Computed values

Ti₅Ir₃ in Im3̄m by HSE12s → lowest ω_opt(Γ) (< 0 if imaginary) 124.5 cm^-1
CaRuN₃ in Cmcm, lattice fixed to that of CaFeN₃ by DFT (r2SCAN) → average nearest-neighbor distance 1.692 Å, mean Ru-site bond distance (CN = 4) 1.883 Å
TiNb₃C₄ in Pmm2 by PET-OMat-S (machine-learned potential) → atomic volume 12.4 Å^3/atom
MgNiPt₃S₅O₃ in Cm by DFT-PBEsol → atomic volume 16.6 Å^3/atom
InGaTeS₅ in P1 by DFT (r2SCAN) → electron effective mass 0.86 m_e
BAl3N2As2 in Cmm2 by HSE12s → theoretical band gap Eg 0.00 eV
BaAuBiSe₃ in P2₁/m by DFT-PBEsol → electron effective mass 0.26 m_e
rutile manganese dioxide by DFT (LDA) → electronic density of states near the Fermi level (within about 0.2 eV) 0.337 states/eV per atom, maximum spin magnetic moment on a single atom 2.037 μB [experimental value: ordered moment 2.34 μB (for Mn)]
Ga2SbAs in P-6m2 by DFT (LDA) (remark: doubtful: it includes the strain energy of another functional's geometry) → ΔEf 0.02 eV per atom
GaAl₄PAs₄ in R3m by DFT-PBEsol → orientationally averaged effective hole mass (harmonic average) 0.219 m_e
MnFePtCo in Imm2, under uniaxial strain of -1.2% in the [100] direction by hybrid DFT (HSE06) (remark: doubtful: it relaxed to a cell whose proportions differ from the given one's by over 8%) → net magnetization 0.00 μ_B/atom
Mg₂La₃YO₈ in Amm2 by LAK (remark: doubtful: it includes the strain energy of another functional's geometry) → ΔEf -3.50 eV per atom